Computed values

TaW$_7$ (1 1 2) surface (space group P4/mmm) | r²SCAN | surface energy γ 3.49 J/m²
Hg$_2$CdTe$_2$S (space group Cmc2$_1$) | r²SCAN+rVV10 | atomic volume 31.2 Å³/atom
gallium mononitride | HSE06 with spin-orbit coupling where it matters, at 300 K | electron density-of-states effective mass (HSE06) 0.21 mₑ
Ti$_3$As$_4$O$_{12}$ (space group Ccc2) | HSE06 | computed smallest valence-to-conduction band separation at the same k-point 3.09 eV | computed band gap with SOC 3.06 eV | density 4.18 g cm⁻³ | energy above the convex hull of competing phases 111 meV atom⁻¹
Li2BeGeO4 (space group I-4) | r²SCAN | density 3.56 g cm⁻³ | energy above the convex hull of competing phases 18 meV atom⁻¹ | atomisation energy per atom 5.13 eV/atom
calcium metastannate (space group R$\bar{3}$) | r²SCAN | computed E$_{gap}$ 3.79 eV; vs experiment: band gap = 4.4 eV (powder, optical absorption)
RbLaI$_4$ (space group C2/c) | r²SCAN+rVV10 | density 3.42 g cm⁻³ | energy above the convex hull of competing phases 108 meV atom⁻¹ | atomisation energy per atom 3.46 eV/atom
Ca$_8$Ta$_{11}$NbO$_{38}$ (space group P2) | r²SCANh | atomic volume 13.6 Å³/atom
MgAl2Po4 (space group P-3m1) | r²SCAN+rVV10 | density 6.42 g cm⁻³ | energy above the convex hull of competing phases 45 meV atom⁻¹ | atomisation energy per atom 3.10 eV/atom
CoNi8 (space group P-3m1) | r²SCAN | largest atom-resolved magnetic moment 1.98 μB | μ$_{0M}$ 0.94 T | magnitude of the spin polarization at the Fermi level 75 % | energy of the lowest non-ferromagnetic order relative to the ferromagnetic state 14 meV per magnetic atom
LiMnI$_3$ (space group C2/m) | r²SCAN+U+rVV10 | exfoliation energy per unit area 12.9 meV/Å^2
Ba$_2$Ge$_2$Se$_5$ (space group Pnma) | r²SCAN+rVV10 | formation energy -1.31 eV/atom
cesium sodium gadolinium chloride double perovskite (2 1 0) surface | r²SCAN | surface energy γ 0.25 J/m²
Bi$_{16}$Sc$_{15}$MoO$_{48}$ (space group R3) | r²SCAN (remark: the magnetic order is undecided) | total magnetic moment per atom 0.04 μB/atom
Fe$_3$Ir$_5$ (space group Cmmm) | r²SCAN | formation energy -0.12 eV/atom
MgTa$_2$N$_4$ (space group Cmcm) | r²SCAN | bulk modulus K 218 GPa
Ba4Sr3Zn (space group P4/mmm) | r²SCAN+rVV10 | specific surface energy of the easiest face in its most favourable termination 0.33 J/m²
hcp cobalt metal (10$\bar{1}$0) surface (space group P6$_3$/mmc) | r²SCAN | surface energy γ 2.37 J/m²; vs experiment: Co (β (HCP), P63/mmc): mean surface energy = 2.1 J/m²
CaZn$_{15}$O$_{16}$ (space group Cm) | B3LYP | total magnetic moment per atom 0.00 μB/atom
Ti$_5$CN$_4$ (space group R$\bar{3}$m) | r²SCAN | bulk modulus K 289 GPa
Ca$_2$Bi$_{10}$O$_{17}$ (space group P1), arsenic interstitial defect | the study of a defect (r²SCAN+rVV10, against HSE06's band edges) | defect formation energy E$_f$ (E$_F$ at midgap, most favorable chemical potentials) 1.77 eV | interstitial formation energy at mid-gap (elemental reference) 0.62 eV
TbAs3S6 (space group P21/m) | r²SCAN+rVV10 | density 4.27 g cm⁻³ | energy above the convex hull of competing phases 43 meV atom⁻¹
gallium monophosphide | r²SCAN+rVV10 | computed E$_{gap}$ 1.78 eV; vs experiment: band gap = 2.25 eV (zincblende, 300 K)
wolframite indium orthoniobate, face: (1 0 0) | r²SCAN+rVV10 | area fraction of {100} facets in the Wulff shape 0.0 %